Zn$_3$As$_2$ (space group Ia-3), +2% biaxial strain in the (001) plane; PBE; V/N: 21.6 Å^3/atom; vs expt.: unstrained Zn3As2 (Pn-3m): volume 19.61 Å³/atom (diffraction)
ordered SnS$_{0.6}$Se$_{1.4}$ (space group P3m1), -1.5% biaxial strain in the (0001) plane; r²SCAN+D3(BJ); V/N: 24.8 Å^3/atom